Computed values

When chalcopyrite silver gallium diselenide is calculated with PBEsol on HSE06 bands with spin–orbit coupling, the direction-averaged μe at 300 K is 985.1 cm² V⁻¹ s⁻¹, the μe in the basal plane at 300 K is 962.7 cm² V⁻¹ s⁻¹, the mobility of electrons parallel to the c axis at T = 300 K is 1030 cm² V⁻¹ s⁻¹, the orientation-averaged mobility of holes at 300 K is 94.25 cm² V⁻¹ s⁻¹, the μh in the basal plane at 300 K is 76.04 cm² V⁻¹ s⁻¹ and the c-axis μp at 300 K is 130.7 cm² V⁻¹ s⁻¹.
When Ti2ZnGe3 (Amm2) (under biaxial strain of -1% in the (100) plane) is calculated with r²SCAN+SOC, the atomic volume is 15.5 Å^3/atom.
Experiment gives ZrB2 (P6/mmm) a volume of 10.18 Å³/atom (diffraction). When AlB2-type zirconium boride is calculated with TPSS, the atomic volume is 10.2 Å^3/atom.
We ran SevenNet-l3i5 (machine-learned potential) on BeZn4S3Te2 (R3m) and found that its atomic volume is 22.7 Å^3/atom.
When Y2Hf2O7 (yttrium hafnate) (C2/m) is calculated with DD-r²SCANH, the theoretical E_gap is 7.26 eV.
When Sr2CuO3 (distrontium copper trioxide) (Immm) (under biaxial strain of +1.2% in the (001) plane) is calculated with DFT-r2SCAN, the electronic DOS in a window of about ±0.2 eV centered on the Fermi energy is 0.113 states/eV per atom, the energy difference ΔE with respect to the unstrained lattice is 2.414 meV per atom and the ⟨σ∥⟩ (tension positive) is 2.171 GPa.
We ran RPA@r²SCAN on Ti3Li (P4/mmm) and found that its E_form is 0.18 eV/atom.
We ran PET-OMAD-S+D3(BJ) (machine-learned potential) on InGa2AlAsSb3 (Cm) and found that its compression modulus is 55 GPa.